Simulation summary

Task: estimate the TM result for Cd<sub>3</sub>Zn<sub>3</sub>SSe<sub>5</sub> (space group Cm, No. 8).
Answer: calculated electronic band gap 1.11 eV

Q: What does r²SCAN+D3(BJ) give for C10H8N2S (space group P-1) (at 4.5 GPa)?
A: The frequency of the lowest Γ-point optical mode (negative values denote imaginary frequencies) is 82.88 cm^-1.

Q: What does PET-OMAD-S (machine-learned potential) give for AgCuCoSn (space group Pmmm, No. 47)?
A: The frequency of the lowest Γ-point optical mode (negative values denote imaginary frequencies) is 86.56 cm^-1.

Q: What does PBEsol give for Zn<sub>3</sub>In<sub>2</sub>Se<sub>6</sub> (space group R3, No. 146)?
A: The directionally averaged hole effective mass (harmonic mean) is 0.322 m₀.

Q: What does BEEF-vdW give for Ti5RuFe4 (space group P4/mmm)?
A: The N(E) within ~0.2 eV of E<sub>F</sub> is 0.333 states/eV per atom.

Q: What does r2SCAN give for B2 NiTi (space group Pm-3m, No. 221)?
A: The cell volume per atom is 13.3 Å³/atom.
In experiments on NiTi (P21/m), the volume is 13.69 Å³/atom (diffraction).

Q: What does r2SCAN give for La<sub>3</sub>Cu<sub>2</sub>Ga<sub>2</sub> (space group C2/m, No. 12)?
A: The cell volume per atom is 24.9 Å³/atom.

Q: What does r2SCAN give for Ga<sub>5</sub>N<sub>2</sub>PSb<sub>2</sub> (space group R3m, No. 160) (at 5 GPa)?
A: The N(E) within ~0.2 eV of E<sub>F</sub> is 0.144 states/eV per atom.

Q: What does r2SCAN give for Li<sub>4</sub>Hf<sub>2</sub>Se<sub>5</sub>S (space group Pm, No. 6)?
A: The m<sub>e</sub>* is 0.58 m₀.

Task: estimate the r²SCAN0 result for In7AlSb8 (space group Amm2) (-1% uniaxial strain along [010]).
Answer: calculated smallest valence-to-conduction band gap at the same k-point 1.504 eV, elastic strain energy 0.773 meV atom⁻¹ and longitudinal stress in uniaxial tension (+) or compression (−) -0.738 GPa

Q: What does r2SCAN give for CaRuPb<sub>2</sub>O<sub>6</sub> (space group R-3, No. 148)?
A: The cell volume per atom is 13.8 Å³/atom.

Q: What does rev-vdW-DF2 give for Hf<sub>3</sub>PtS<sub>7</sub>Se (space group P3m1, No. 156)?
A: The Hill shear modulus is 29.03 GPa, the Young's modulus E in the Hill approximation is 70.56 GPa, the C11 is 151.6 GPa, the C12 is 33.09 GPa and the C13 is 12.25 GPa.

Q: What does HSE06 give for Y<sub>3</sub>Zn<sub>2</sub>In<sub>3</sub> (space group P-62m, No. 189) (remark: doubtful: it relaxed to a cell whose proportions differ from the given one's by over 8%)?
A: The calculated electronic band gap is 0.00 eV.

Task: estimate the PET-OMAD-S (machine-learned potential) result for Co<sub>2</sub>AlSn<sub>2</sub> (space group P-3m1, No. 164) (+2% biaxial strain in the (10-10) plane).
Answer: cell volume per atom 16.1 Å³/atom

Q: What does PBEsol give for Ir2TiCuAl2 (space group P4mm)?
A: The N(E) within ~0.4 eV of E<sub>F</sub> is 0.819 states/eV per atom.

Task: estimate the r²SCAN+D3(BJ) result for C5H4N2O2 (space group P21/m) (at 2 GPa) (remark: without LO-TO splitting).
Answer: highest optical phonon frequency at Γ 3296 cm^-1